With LDA+U, we obtain for Mg2TiSnO6 (R3, no. 146) an atomic volume of 10.7 Å^3/atom. Calculations on CaZn2Sb2 (P-3m1) (-1% biaxial strain in the (0001) plane) with r2SCAN+D4 yield an atomic volume of 24.8 Å^3/atom. When unstrained CaZn2Sb2 (P-3m1) is measured, the volume is 25.50 Å³/atom (diffraction).